H14B12O12 (P21/c): calculated and measured properties

### Volume
| source | value | notes |
|---|---|---|
| r²SCAN+rVV10 | 7.21 Å³/atom | calculated |
| expt. | 7.51 Å³/atom | 293 K, diffraction |